First-principles data

At the r²SCAN level, half-Heusler NbFeSb shows an average volume per atom of 17.3 Å3/atom.
At the r²SCAN level, tetragonal Ca4MnO5 [I4/m] shows an average volume per atom of 13.2 Å3/atom.
At the HSE06+D3 level, rhombohedral CdInSbSe [R3m] shows an average volume per atom of 30.7 Å3/atom.
According to r²SCAN+rVV10, CdMnGa4S8 [P-4] has an average volume per atom of 21.9 Å3/atom.
At the r²SCAN level, Fe2Co3Si [P-3m1] shows an average volume per atom of 11.2 Å3/atom.
According to r²SCAN, K2NiF4-type Sr2FeO4 has an average volume per atom of 13.0 Å3/atom.
According to r²SCAN, double perovskite Ba2DyReO6 has an average volume per atom of 14.7 Å3/atom.
According to r²SCAN, La3Ni2Si3 [Cmcm] has an average volume per atom of 21.1 Å3/atom.
When Ba2SiO4 (Pnma) is measured, the volume is 15.84 Å³/atom (diffraction). At the r²SCAN+rVV10 level, orthorhombic Ba2SiO4 [Pnma] shows an average volume per atom of 15.7 Å3/atom.
At the r²SCAN+rVV10 level, Y3MgAl2 [P-3m1] shows an average volume per atom of 24.2 Å3/atom.
According to r²SCAN+rVV10, CdZn4Te4S [I-4] has an average volume per atom of 27.2 Å3/atom.
As measured, LiSrAs (Pnma) has a volume of 23.13 Å³/atom (295 K, diffraction). At the r²SCAN level, LiSrAs [Pnma] shows an average volume per atom of 23.2 Å3/atom.